Computed values

L21 MnCo₂Ge, -1.5% isotropic strain within the (001) plane
functional: GGA-PBEsol
net magnetic moment μ: 1.25 μB/atom
experiment: unstrained MnCo2Ge (Fm-3m): saturation moment per atom = 1.245 μB (5 K, SQUID magnetometry)

Pt₇Ni (Fm-3m), magnetic moments reversed on every other (111) plane
functional: GGA-PBEsol
net magnetic moment μ: 0.00 μB/atom

Sn₃Ge₃Se₅Te (P4mm), +1.6% isotropic strain within the (001) plane
functional: HSE06
volume: 26.8 Å^3/atom

ScGa₂InN₄ (Pmm2)
functional: r²SCAN
50th-percentile optical transition energy: 6.320 eV

RhPd5 (Cmmm)
functional: GGA-PBEsol
Debye temperature (elastic): 322.1 K

Pt₂ZnGe₂ (P-3m1), at a pressure of 8 GPa
functional: HSE06
volume: 16.0 Å^3/atom

Pt₄Co₄Ga (I4/mmm)
functional: PBEsol+DMFT
largest paramagnetic-state d-shell local moment at long times: 1.276 μB
largest instantaneous d-shell magnetic moment: 1.782 μB
m*/m_band: 3.222

C₄H₆N₂S₂Ge (Pmmn)
functional: optPBE-vdW
calculated bandgap energy: 3.51 eV

Cu₂Ag₇ (P-31m), at a pressure of 6 GPa
functional: r²SCAN
volume: 15.3 Å^3/atom

Ga₄Al₂PSb₅ (P3m1), uniaxial [1-100] strain of +0.75%
functional: r²SCAN
volume: 27.6 Å^3/atom

bismuthinite (bismuth sulphide) (Pnma), uniaxial [001] strain of -1%
functional: r2SCAN+D3(BJ)
volume: 24.9 Å^3/atom
experiment: unstrained Bi2S3 (Pnma): volume = 25.36 Å³/atom (diffraction)

InMoIr₂ (P4/mmm), keeping the MgMoIr₂ lattice
functional: r²SCAN
mean nearest-neighbor separation: 2.694 Å
average nearest-neighbor distance at the 12-coordinate In site: 2.802 Å

CaMgAl₂O₅ (Cm)
functional: r²SCAN
50th-percentile optical transition energy: 11.60 eV

PdCu₂Sn₄ (C2/m)
functional: PET-OMAD-S (machine-learned potential)
remark: without LO-TO splitting
highest Γ-point phonon frequency: 195 1/cm

ZrSe2 (R3m), on the lattice of MoSe2
functional: HSE06+D3(BJ)
density of states within about 0.2 eV of the Fermi energy: 0.261 states/eV per atom
mean Fermi velocity ⟨v_F⟩: 3.397 10⁵ m/s

Sr₄In₂C (I4₁/amd)
functional: SevenNet-l3i5 (machine-learned potential)
ΔH_f: -0.08 eV per atom

MoW₆ (C2/m), at a pressure of 3 GPa
functional: WC
volume: 15.6 Å^3/atom

Ga₃AlN₂As₂ (Pm)
functional: MS0
density of states within about 0.2 eV of the Fermi energy: 0.023 states/eV per atom

strontium yttrium ruthenate (C2/m)
functional: GGA-PBEsol
volume: 13.5 Å^3/atom

BaHfN2O8 (P-3m1)
functional: MACE-MPA-0+D3(BJ) (machine-learned potential)
minimum optical phonon frequency ω_min at the Γ point (imaginary modes negative): -110.2 1/cm

moly disulfide (P-6m2), +3% (0001) biaxial strain, out-of-plane dimension fixed
functional: rev-vdW-DF2
strain energy E_s: 26.10 meV atom⁻¹
direction-averaged in-plane stress σ_ip (positive for tension): 7.144 GPa

Ga₄AlP₃As₂ (Imm2)
functional: PET-OMAD-S (machine-learned potential)
B_0: 73 GPa

HfTi₂PdNi₃Sb₄ (Pm)
functional: LAK
remark: doubtful: it includes the strain energy of another functional's geometry
ΔH_f: -0.41 eV per atom

CaEuFe₄Si₄ (Cmmm)
functional: GGA-PBEsol
maximum distance from Fe to its first-shell neighbors: 2.259 Å

HfNb₃O₈ (R-3m), -1% isotropic strain within the (0001) plane
functional: r²SCAN
volume: 10.3 Å^3/atom

Rb₂AuI₃Br₂ (P-1)
functional: LC-ωPBE
calculated bandgap energy: 4.52 eV

Ta₂Cu₃ (I4/mmm)
functional: MACE-MPA-0 (machine-learned potential)
ΔH_f: 0.09 eV per atom

Sr2UCoO6 (Fm-3m)
functional: HSE06
volume: 13.7 Å^3/atom

WIrCoCu (F-43m), at a pressure of 4 GPa
functional: r2SCAN-L
density of states within about 0.2 eV of the Fermi energy: 0.497 states/eV per atom
mean Fermi velocity ⟨v_F⟩: 3.078 10⁵ m/s
electron spin polarization in an energy window around E_F: 76.33 %
maximum site-projected spin moment: 1.099 μB

Mo₄N₃ (I4/mmm)
functional: GGA-PBEsol
volume: 10.7 Å^3/atom

NiAl2 (Fm-3m)
functional: r²SCAN
c44: 57.40 GPa
polycrystalline Poisson's ratio ν (Hill average): 0.293
longitudinal sound velocity v_l (polycrystalline): 6.923 km s⁻¹
transverse wave speed c_T in a polycrystalline solid: 3.744 km s⁻¹
Debye temperature (elastic): 505.4 K

Ba₃Ag₃AuIn₂ (Cm), +0.5% isotropic strain within the (100) plane
functional: PET-OMat-S (machine-learned potential)
volume: 31.2 Å^3/atom